Computed values

DFT-PBE run on hexagonal Co6WMo (P-6m2) finished: near-Fermi-level density of states (DOS, window half-width ≈ 0.2 eV) = 0.711 states/eV per atom, spin polarisation of the electronic states near the Fermi level = -11.51 %, largest on-site spin moment = 0.396 μB
revPBE run on Si4CGe3 (Amm2) finished: near-Fermi-level density of states (DOS, window half-width ≈ 0.2 eV) = 0.112 states/eV per atom
LAK run on tetragonal Pt2NiRu (P4/mmm), on the lattice of RuNiCu2 finished: near-Fermi-level density of states (DOS, window half-width ≈ 0.2 eV) = 1.075 states/eV per atom, average vF = 3.257 10⁵ m/s, spin polarisation of the electronic states near the Fermi level = -48.19 %, largest on-site spin moment = 1.436 μB
WC run on orthorhombic FeB (Pnma), +2.4% uniaxial strain along [010] finished: near-Fermi-level density of states (DOS, window half-width ≈ 0.2 eV) = 0.809 states/eV per atom, spin polarisation of the electronic states near the Fermi level = -78.98 %, largest on-site spin moment = 1.147 μB [expt.: unstrained FeB (Pnma): ordered moment = 1.1 μB (for Fe, 4 K, magnetisation)]
DFT-PBEsol run on orthorhombic AuPdCoFe (Pmmm) finished: near-Fermi-level density of states (DOS, window half-width ≈ 0.2 eV) = 0.864 states/eV per atom, average vF = 3.143 10⁵ m/s, spin polarisation of the electronic states near the Fermi level = -68.24 %, largest on-site spin moment = 3.010 μB
r²SCAN+D3(BJ) run on rhombohedral InSnAg4 (R3), at 8 GPa finished: near-Fermi-level density of states (DOS, window half-width ≈ 0.2 eV) = 0.249 states/eV per atom
LAK run on orthorhombic CSi7 (Amm2), -1.2% biaxial strain in the (100) plane finished: near-Fermi-level density of states (DOS, window half-width ≈ 0.2 eV) = 0.038 states/eV per atom
DFT-PBE run on orthorhombic NbVO4 (Cmmm), +2% uniaxial strain along [010] finished: near-Fermi-level density of states (DOS, window half-width ≈ 0.2 eV) = 0.525 states/eV per atom, spin polarisation of the electronic states near the Fermi level = 82.13 %, largest on-site spin moment = 1.596 μB, elastic strain energy = 3.947 meV/atom, σ (uniaxial, tension positive) = 5.938 GPa
PBE+D2 run on cubic Ge7C (P-43m) finished: near-Fermi-level density of states (DOS, window half-width ≈ 0.2 eV) = 0.095 states/eV per atom
DFT-PBEsol run on trigonal CSi3 (P3m1), +5.4% shear strain between [0001] and [1-100] finished: near-Fermi-level density of states (DOS, window half-width ≈ 0.2 eV) = 0.252 states/eV per atom, average vF = 5.772 10⁵ m/s, elastic strain energy = 7.821 meV/atom, tangential stress = 3.168 GPa
MS2 run on rhombohedral Ca2N (R-3m) finished: near-Fermi-level density of states (DOS, window half-width ≈ 0.2 eV) = 0.297 states/eV per atom, average vF = 4.690 10⁵ m/s
DFT-r2SCAN run on Fe3Co2Ni (P4/mmm), -1.2% biaxial strain in the (001) plane finished: near-Fermi-level density of states (DOS, window half-width ≈ 0.2 eV) = 0.824 states/eV per atom, spin polarisation of the electronic states near the Fermi level = -66.45 %, largest on-site spin moment = 3.012 μB
DFT-PBEsol run on Ti2NbVN4 (R3m), -3% biaxial strain in the (10-10) plane finished: near-Fermi-level density of states (DOS, window half-width ≈ 0.2 eV) = 0.499 states/eV per atom, elastic strain energy = 32.19 meV/atom, mean in-plane normal stress in the tension-positive convention = -18.40 GPa
MS2 run on GaAlNAs (R3m) finished: near-Fermi-level density of states (DOS, window half-width ≈ 0.2 eV) = 0.123 states/eV per atom
DFT-r2SCAN run on tetragonal Co5NbTa2Ti2 (P4/mmm) finished: near-Fermi-level density of states (DOS, window half-width ≈ 0.2 eV) = 1.084 states/eV per atom
WC run on trigonal MoHfCN (P3m1), -3.6% biaxial strain in the (0001) plane finished: near-Fermi-level density of states (DOS, window half-width ≈ 0.2 eV) = 0.785 states/eV per atom, average vF = 2.972 10⁵ m/s
DFT-PBE run on rhombohedral Bi2Ag2PNCl2 (R3m), at 1.5 GPa finished: near-Fermi-level density of states (DOS, window half-width ≈ 0.2 eV) = 0.387 states/eV per atom
DFT-r2SCAN run on tetragonal VTiO4 (I-4m2), +2.4% biaxial strain in the (001) plane finished: near-Fermi-level density of states (DOS, window half-width ≈ 0.2 eV) = 0.564 states/eV per atom, spin polarisation of the electronic states near the Fermi level = 99.98 %, largest on-site spin moment = 0.863 μB
revTPSS run on SrCu2Sb2 (P4/nmm), -1% biaxial strain in the (001) plane finished: near-Fermi-level density of states (DOS, window half-width ≈ 0.2 eV) = 0.286 states/eV per atom
DFT-PBEsol run on trigonal SnGe (P3m1), -3.6% uniaxial strain along [0001], other dimensions held finished: near-Fermi-level density of states (DOS, window half-width ≈ 0.2 eV) = 0.116 states/eV per atom, σ (uniaxial, tension positive) = -4.166 GPa
DFT-r2SCAN run on cubic BiNiSrBaO6 (F-43m) (remark: doubtful) finished: near-Fermi-level density of states (DOS, window half-width ≈ 0.2 eV) = 0.116 states/eV per atom
LAK run on orthorhombic TiTa3C4 (Pmmm) (remark: doubtful: the k-mesh, or the interpolation on it, may be too coarse) finished: near-Fermi-level density of states (DOS, window half-width ≈ 0.2 eV) = 0.310 states/eV per atom
DFT-PBEsol run on cubic OsMgCa2O6 (Fm-3m) finished: near-Fermi-level density of states (DOS, window half-width ≈ 0.2 eV) = 0.450 states/eV per atom, spin polarisation of the electronic states near the Fermi level = 27.17 %, largest on-site spin moment = 0.882 μB
DFT-PBEsol run on orthorhombic ReMo (Cmm2), at 9 GPa finished: near-Fermi-level density of states (DOS, window half-width ≈ 0.2 eV) = 0.898 states/eV per atom
DFT (LDA) run on tetragonal Ge2ZrNbO6 (P4/mmm) finished: near-Fermi-level density of states (DOS, window half-width ≈ 0.2 eV) = 0.359 states/eV per atom
DFT-PBE run on HfZrTi2N4 (Pmmm), -0.8% biaxial strain in the (010) plane finished: near-Fermi-level density of states (DOS, window half-width ≈ 0.2 eV) = 0.408 states/eV per atom, elastic strain energy = 2.914 meV/atom, mean in-plane normal stress in the tension-positive convention = -5.303 GPa
DFT-PBE run on SrZn2Sb2 (P-3m1), at 4 GPa (remark: doubtful) finished: near-Fermi-level density of states (DOS, window half-width ≈ 0.2 eV) = 0.038 states/eV per atom
DFT-PBE run on orthorhombic NbSi3C2Ge2 (Amm2), at 2.5 GPa finished: near-Fermi-level density of states (DOS, window half-width ≈ 0.2 eV) = 0.320 states/eV per atom
revPBE run on rhombohedral Nb3HfN4 (R-3m) finished: near-Fermi-level density of states (DOS, window half-width ≈ 0.2 eV) = 0.397 states/eV per atom
DFT-PBEsol run on MnP-type NiSi (Pnma), +3.38% shear strain between [100] and [010] finished: near-Fermi-level density of states (DOS, window half-width ≈ 0.2 eV) = 0.288 states/eV per atom
AM05 run on orthorhombic Al3Ag (Cmmm) finished: near-Fermi-level density of states (DOS, window half-width ≈ 0.2 eV) = 0.355 states/eV per atom
WC run on In2PSb (P4/mmm) finished: near-Fermi-level density of states (DOS, window half-width ≈ 0.2 eV) = 0.571 states/eV per atom, average vF = 7.562 10⁵ m/s